Compound & Space group & Case & Theory & Remark & Result & observed \\
\hline
ZnO (zinc monoxide) & P3m1 & - & B3PW91 & - & computed smallest direct gap 2.670 eV & ZnO (P63mc): band gap = 3.4 eV (298 K) \\
BaZnGe & P-6m2 & - & HSE06 hybrid DFT & doubtful: it includes the strain energy of another functional's geometry & formation energy from the elements -0.54 eV atom⁻¹ & - \\
TiNbMoSi₆ & P2 & - & DFT-LDA & - & computed bandgap energy 0.00 eV & - \\
SnPtS3Se & Cm & +1% uniaxial strain along [001] & DFT-LDA & - & computed smallest direct gap 0.991 eV & - \\
ZrW2Mo5 & I4/mmm & - & EAM (force field) & without LO-TO splitting & highest phonon wavenumber at q = 0 (without LO–TO splitting) 273 cm^-1 & - \\
A15 Nb₃In & - & +0.5% biaxial strain in the (110) plane & PBEsol+DMFT & - & computed bandgap energy 0.00 eV & unstrained Nb3In (Pm-3n): band gap = 0 eV (a metal, no gap) \\
chalcopyrite zinc tin diarsenide & I-42d & -0.8% uniaxial strain along [001] & vdW-DF2 & - & atomic volume 28.8 Å3/atom & unstrained ZnSnAs2 (I-42d): volume = 25.04 Å³/atom (diffraction) \\
ordered Nb₂In₀.₅Ga₀.₅C & P-6m2 & - & BEEF-vdW & - & formation energy from the elements -0.50 eV atom⁻¹ & - \\
NaSrIrH₆ & F-43m & - & DFT (PBEsol) & - & compression modulus 41 GPa & - \\
Pb₄Bi & P-3m1 & - & r2SCAN meta-GGA & - & atomic volume 31.3 Å3/atom & - \\
Y4NS3 & I4/mmm & - & r2SCAN+SOC & - & N(E) within ~0.2 eV of E_F 0.354 states/eV per atom & - \\
ZrWMo₂ & Fm-3m & - & MACE-MPA-0 (machine-learned potential) & - & G_VRH 75.21 GPa; VRH Young's modulus 206.0 GPa; elastic stiffness constant C11 452.3 GPa; elastic stiffness constant C12 168.7 GPa; elastic stiffness constant C44 47.77 GPa; Poisson's ratio from the Hill-averaged bulk and shear moduli 0.370 & - \\